DFT results

Tl4SnS3 (space group P2_1/c) by r²SCAN+rVV10 => total magnetic moment per atom 0.00 μB/atom
Ag2Cu2SeO5 (space group P2_1) by r²SCAN+rVV10 => atomic volume 12.6 Å3/atom
Ag5H2F12 (space group P2_1/c) by r2SCAN meta-GGA (remark: the magnetic order is undecided) => largest local moment 0.53 Bohr magnetons, Js 0.05 T
C6H2O2N4Se9S2 (space group C2) by HSE06+D3 => calculated Eg (direct) 2.25 eV, ρ 3.38 g/cm3, E_hull (compound itself excluded from the hull) 277 meV per atom
Fe2AlSe4 (space group P-3m1) by r2SCAN meta-GGA => total magnetic moment per atom 0.00 μB/atom
Fe2PdSn (space group P3m1) by r2SCAN meta-GGA => formation energy from the elements -0.20 eV/atom
Mg3Sb2 (space group I-42d), no spin by r²SCAN+rVV10 => ρ 3.60 g/cm3, atomization energy per atom 2.69 eV/atom; vs observed: Mg3Sb2 (P-3m1): density = 4.088 g/cm³ (298 K)
Ca3(O3)(SeO3)3 (space group P1) by r2SCAN meta-GGA => atomic volume 15.6 Å3/atom
InGe5N7 (space group F-43m) by r2SCAN meta-GGA => atomic volume 11.7 Å3/atom
La2Sn2Te (space group Amm2) by r2SCAN meta-GGA => total magnetic moment per atom 0.00 μB/atom
Na2Cd3Se2S4 (space group C2) by r²SCAN+rVV10 => ρ 4.19 g/cm3, atomization energy per atom 2.90 eV/atom
CaAl4As4S (space group P3m1), compare: mixture by BEEF-vdW against the same mixture relaxed again => BEEF-vdW energy relative to the mixture of competing phases 49 meV per atom
BaHg3Fe2Os2O12 (space group Pn-3) by r²SCAN+rVV10 (remark: the magnetic order is undecided) => total magnetic moment per atom 0.00 μB/atom
CuTiO2 (space group Pmma) by r²SCAN+U => ρ 5.04 g/cm3, E_hull (compound itself excluded from the hull) 111 meV per atom, electronic density of states at the Fermi level N(EF) 0.11 per eV per atom
LuCuS2 (space group P2_1/c) by r²SCAN+rVV10 => atomic volume 17.6 Å3/atom; vs observed: LuCuS2 (Pnma): volume = 20.06 Å³/atom (diffraction)
MgB3N3Se (space group P-1) by HSE06 hybrid DFT => calculated Eg (direct) 3.96 eV